DFT results

Pd5InP (space group P4/mmm)
functional: r²SCAN
B$_0$: 171 GPa

(310) Sn$_5$PbCo$_3$ surface (space group C2/m, no. 12)
functional: r²SCAN
surface energy per unit area: 0.89 J/m²

perovskite-type Rh$_3$ScB
functional: r²SCAN
elongation of the crystal's equilibrium form: 1
flatness of the minimum-surface-energy crystal shape: 1
mean surface energy of the equilibrium morphology: 2.299 J/m²
energy of formation for a particle 5 nanometres in size: -0.561 eV atom⁻¹
sphericity of the equilibrium crystal shape: 0.98

CuSc$_2$Se (space group P4/nmm, no. 129)
functional: HSE
calculated energy band gap: 0.00 eV

Nb$_6$C$_5$ (space group Pmmm, no. 47)
functional: r²SCAN
density: 7.71 g cm⁻³
signed distance to the hull of all other phases (positive above): 63 meV/atom
E$_{coh}$: 7.61 eV atom⁻¹
electronic DOS g(E$_F$): 0.29 per eV per atom

thallium antimonide (space group C2/m, no. 12)
functional: rev-vdW-DF2
magnetic moment per atom: 0.00 μ_B/atom

AuCd$_{15}$Hg$_{16}$O$_{16}$Se$_{16}$ (space group P1, no. 1)
functional: r²SCAN
B$_0$: 57 GPa

Ta$_6$Bi$_2$O$_{19}$ (space group P6$_3$/mcm, no. 193)
functional: r²SCAN
E$_{form}$: -2.65 eV atom⁻¹

yttrium tetraboride (space group P4/mbm, no. 127)
functional: r2SCAN+rVV10
volume: 10.1 Å3/atom
lab value: volume = 10.16 Å³/atom (diffraction)

(001) Ti$_8$C$_4$N$_3$ surface (space group C2/m, no. 12)
functional: r²SCAN
remark: on the Ti4CN2 side of (001), next to Ti
r2SCAN H$_2$* dissociation barrier: 0.27 eV
dissociative adsorption barrier of gas-phase H$_2$ (r2SCAN): 0.097 eV
r2SCAN dissociative adsorption energy of H$_2$ (adjacent fragments): -0.93 eV
transition-state (TS) energy for H$_2$ splitting at the r2SCAN level: 0.10 eV

ordered In$_{0.25}$Ga$_{0.75}$N (space group Pmn2$_1$, no. 31)
functional: HSE
calculated smallest direct gap: 2.39 eV
lab value: In0.25Ga0.75N (alloy, wurtzite, P63mc): band gap = 2.71 eV (film, spectroscopic ellipsometry)

calcium pyrovanadate (space group P$\bar{1}$, no. 2)
functional: HSE
remark: or more
HSE06 conduction-band effective mass in the heavy-mass direction: 50 m0

Ti$_2$ScN$_2$ (space group C2/m, no. 12)
functional: r²SCAN
E$_{form}$: -1.68 eV atom⁻¹

CrB-type VB (space group Cmcm), (010) surface
functional: r2SCAN+rVV10
surface energy per unit area: 4.39 J/m²

SnBa$_3$S$_4$ (space group Pm$\bar{3}$m, no. 221)
functional: HSE
calculated smallest direct gap: 1.44 eV
calculated band gap with SOC: 1.11 eV

β-Nb2C (space group P-31m), interstitial B
functional: r²SCAN
binding energy of a single interstitial B atom: 0.99 eV
change in cell volume induced by one extra boron atom: 4.1 Å³
change in total magnetic moment of the cell on adding one B atom: 0.00 μ_B